Calculations on CuTaO3 [R-3c] with PBEsol+U yield an average volume per atom of 11.0 Å3/atom.
Calculations on strontium gallium oxide (SrGa4O7) [#15] (+0.75% uniaxial deformation along [010]) with r²SCAN yield a lattice parameter a of 13.45 Å, a cell length b of 9.283 Å, a lattice parameter c of 5.703 Å, a density ρ of 4.638 g/cc, a mean nearest-neighbour distance of 1.879 Å and a shortest Ga–neighbor distance in the first coordination shell of 1.801 Å. Experiment gives SrGa4O7 (C2/c) a = 13.462, b = 9.22, c = 5.708 Å (powder XRD, on the paper's own axes).
With r²SCAN, we obtain for Sc5Co4Cu [P4/mmm] (remark: doubtful: the cells may be in different spin or electronic states, so their differences needn't come from the stated change; without LO-TO splitting) an ω_max(Γ) of 323 cm^-1.
Calculations on L12 FePd3 [#221] ((110) biaxial strain, ε = +4.5%) with HSE06 yield an average volume per atom of 15.3 Å3/atom.
Calculations on TaNbPd3 [Cmcm] with HSE12s yield a near-Fermi-level density of states (DOS, window half-width ≈ 0.2 eV) of 0.482 states/eV per atom.
With LDA, we obtain for indium phosphide (InP) (+1.2% shear, axes [110] and [001]) an E(ε) − E(0) of 0.506 meV per atom and a shear stress component of 0.542 GPa.
Calculations on AgIrS2 [R-3m] with SCAN (remark: doubtful: it includes the strain energy of another functional's geometry) yield a formation energy from the elements of -0.38 eV atom⁻¹.
With HSE06, we obtain for the Nb-Ga compound Nb8Ga [#69] a formation energy from the elements of -0.07 eV atom⁻¹.